Calculated properties

InGaAlTe$_{3}$ (Cm) / vdW-DF3-opt2 / calculated E$_{g}$: 1.07 eV
La$_{2}$S$_{2}$HF (P-6m2) / PET-MAD-S 1.6+D3(BJ) (machine-learned potential) / bulk modulus K: 83 GPa
ErP (Fm-3m), +3.6% biaxial strain in the (110) plane / PET-OMat-S (machine-learned potential) (remark: not the ground state) / mean atomic volume: 23.2 Å^3/atom
Pb$_{2}$Cd$_{2}$SnS$_{5}$ (I4mm) / GGA-PBEsol / mean atomic volume: 23.1 Å^3/atom
In$_{2}$Se$_{3}$S$_{2}$ (Cm) / GGA-PBEsol / G$_{VRH}$: 16.65 GPa / polycrystalline Young's modulus (Hill): 40.55 GPa / ν$_{VRH}$: 0.218 / v$_{L}$ (polycrystal): 3.039 km s⁻¹ / v$_{t}$ (polycrystal): 1.826 km s⁻¹
Ru$_{2}$CuNiAl$_{4}$ (P4mm) / HSE06 / bulk modulus K: 174 GPa
ScGa$_{2}$ (P6/mmm) / GGA-PBEsol / density of states within about 0.2 eV of the Fermi energy: 0.385 states/eV per atom / average Fermi velocity: 5.675 10⁵ m/s
FePdB$_{2}$ (Imma), collinear AFM, moments changing sign from one (110) plane to the next / r²SCAN / magnetic moment: 0.00 μB per atom
C6H3Cl3 (C2/c), -2.4% biaxial strain in the (001) plane / r²SCAN+rVV10 / electron band mass: 3.09 m0
Li2TiF6 (P42/mnm), +2.4% biaxial strain in the (100) plane, other dimensions held / evGW0@r²SCAN / calculated E$_{g}$: 9.58 eV
Eu$_{2}$Zn$_{7}$Al (P-4m2), +1% strain applied along the [110] axis / r²SCAN / mean atomic volume: 19.2 Å^3/atom
ScTiHf$_{2}$Pd$_{12}$ (I4/mmm), -1% strain applied along the [100] axis / HSE06 / density of states within about 0.4 eV of the Fermi energy: 0.088 states/eV per atom
TiPt$_{3}$S$_{8}$ (C2/m) / rVV10 / mean distance d$_{avg}$ of the 6 nearest atoms from the Ti site: 2.465 Å
Zr$_{4}$Ag (C2/m) / PET-OMAD-S (machine-learned potential) / ΔH$_{f}$: -0.03 eV atom⁻¹
Ag2BeGeTe3S (#1) / MACE-MPA-0 (machine-learned potential) / G$_{VRH}$: 14.47 GPa / polycrystalline Young's modulus (Hill): 39.03 GPa / ν$_{VRH}$: 0.349 / v$_{L}$ (polycrystal): 3.364 km s⁻¹ / v$_{t}$ (polycrystal): 1.620 km s⁻¹ / Debye characteristic temperature from elastic data: 181.1 K
Mg$_{2}$MnSe$_{3}$ (Imm2), under 4 GPa / MS2 / electron band mass: 0.95 m0
Ta$_{6}$GeSb (Pm-3) / GGA-PBEsol / ν$_{VRH}$: 0.336 / v$_{L}$ (polycrystal): 4.453 km s⁻¹ / v$_{t}$ (polycrystal): 2.214 km s⁻¹ / Debye characteristic temperature from elastic data: 285.5 K
Hf3Zr3Ru4Ir2 (P4/mmm) / HSEsol / density of states within about 0.4 eV of the Fermi energy: 0.380 states/eV per atom
In$_{3}$AlNSb$_{3}$ (P3m1) / GGA-PBEsol / density of states within about 0.2 eV of the Fermi energy: 0.198 states/eV per atom
Sc$_{7}$Ni$_{2}$Te$_{2}$ (Imm2) / r²SCAN+rVV10 / ΔH$_{f}$: -0.72 eV atom⁻¹
CsMg$_{3}$CdBi$_{3}$ (Pmm2) / r²SCAN+D3(BJ) / calculated E$_{g}$^dir: 0.761 eV
Hf$_{2}$MoC$_{2}$N (Imm2) / r²SCAN / density of states within about 0.2 eV of the Fermi energy: 0.354 states/eV per atom
Zn$_{3}$MgO (Pm-3m) / r²SCAN+rVV10 / mean atomic volume: 15.1 Å^3/atom
BeAg2SnSe4 (I-42m), +2% biaxial strain in the (001) plane, other dimensions held / r²SCAN / strain energy per atom: 6.733 meV atom⁻¹ / mean in-plane stress σ$_{∥}$ (positive = tensile): 2.162 GPa
Sr$_{2}$AuO$_{2}$I (R-3m) / MACE-MPA-0 (machine-learned potential) (remark: without LO-TO splitting) / highest Γ-point phonon frequency: 507 cm-1
Nb$_{3}$MoCo$_{3}$Al (P-6m2) / GGA-PBEsol / calculated E$_{g}$: 0.00 eV
1T-molybdenum diselenide / PET-OMAD-S (machine-learned potential) (remark: doubtful: it includes the strain energy of another functional's geometry) / ΔH$_{f}$: -0.49 eV atom⁻¹ [expt.: MoSe2 (P63/mmc): formation enthalpy -234.2 kJ/mol (powder, 298.15 K, fluorine-combustion calorimetry)]
Au$_{2}$CoSn (P4/mmm) / r²SCAN (remark: doubtful: it relaxed to a cell whose proportions differ from the given one's by over 8%) / magnetic moment: 0.51 μB per atom
C$_{4}$H$_{5}$N$_{3}$O$_{5}$ (P-1), -1.5% isotropic strain within the (001) plane / HSE06+D3 / length of lattice vector a: 6.102 Å / lattice parameter b: 6.811 Å / c-axis lattice parameter: 8.429 Å / crystal density: 1.791 g cm⁻³ / average nearest-neighbor distance: 1.137 Å / minimum first-shell coordination distance d$_{min}$ of O: 0.970 Å [expt.: C4H5N3O5 (P-1): a = 6.302, b = 6.923, c = 8.233 Å (single crystal, 170 K, single-crystal X-ray diffraction, on the paper's own axes)]
cobaltic oxide (Ia-3), using the Mn$_{2}$O$_{3}$ cell parameters / GGA-PBEsol / lowest ω$_{opt}$(Γ) (< 0 if imaginary): 17.90 cm-1
cubic titanium monoxide / LAK / ΔH$_{f}$: -2.42 eV atom⁻¹ [expt.: formation enthalpy -519.7 kJ/mol, or -2.693 eV/atom (cubic, 298 K)]
Sc$_{2}$Pb$_{3}$Ge (Pm) / PET-OMat-S (machine-learned potential) / lowest ω$_{opt}$(Γ) (< 0 if imaginary): 36.39 cm-1